formula; symmetry; system; method; volume [Å³ per atom]; experiment
WNi6Zn; P4/mmm, No. 123; under biaxial strain of -1% in the (001) plane; DFT (PBEsol); 11.1; -
SrPbSe2; R-3m, No. 166; -; hybrid DFT (HSE06); 30.3; -
Hf2C; Fd-3m, No. 227; -; DFT (r2SCAN); 16.4; -
YNi4Sn; Cmmm; -; DFT (r2SCAN); 15.0; -
In8SnPb; C2/m, No. 12; -; hybrid DFT (HSE06); 27.3; -
ScZrRuCo; P4mm, No. 99; -; AM05; 15.8; -
NbPt2Zn3; P4/mmm; -; PET-OMat-S (machine-learned potential); 15.3; -
BiAsO4; I4_1/a, No. 88; under biaxial strain of -1% in the (110) plane; PET-OMat-S (machine-learned potential); 13.0; unstrained BiAsO4 (I41/a): volume = 12.58 Å³/atom (diffraction)
HgS; P42/mnm; -; PBEsol+D3(BJ); 26.5; HgS (F-43m): volume = 25.05 Å³/atom (diffraction)
TiSn; I4/mmm, No. 139; -; hybrid DFT (HSE06); 21.3; -
L12 ScIr3; -; -; r2SCAN+rVV10; 15.0; -
BiTeF; P6_3mc, No. 186; -; PBEsol+SOC; 26.7; -
AlCu; P6/mmm, No. 191; -2.4% uniaxial strain parallel to [1-100]; EAM (force field); 14.7; unstrained AlCu (C2/m): volume = 14.03 Å³/atom (diffraction)
Ba2Bi2O2TeS2; C2/m, No. 12; -; SevenNet-0 (machine-learned potential); 28.6; -
AuGaSTe; I2_12_12_1, No. 24; -; DFT (PBEsol); 24.8; -
YCuAs; P-6m2, No. 187; -; DFT (PBEsol); 18.4; -
Sr2PdPtBi2; Pc, No. 7; -; DFT (PBEsol); 27.9; -
t-HfO2; -; +1.5% uniaxial strain parallel to [001]; MACE-MPA-0 (machine-learned potential); 11.4; unstrained HfO2 (P21/c): volume = 11.53 Å³/atom (diffraction)
Ba3Pt3AlZn2In3; Cm, No. 8; -; DFT (PBEsol); 25.8; -
Ba4InGa5Si2; Imm2, No. 44; -; DFT (PBEsol); 27.8; -
ScLiS2; R3m, No. 160; -; MACE-MPA-0 (machine-learned potential); 20.3; -
ScZrTaO6; P4_2nm, No. 102; under biaxial strain of -1.2% in the (001) plane; hybrid DFT (HSE06); 11.9; -
B5PAs3Sb; R3m, No. 160; -; DFT (PBEsol); 14.0; -
Zr2NiAs4; P-4m2, No. 115; -; HSE12s+SOC; 17.6; -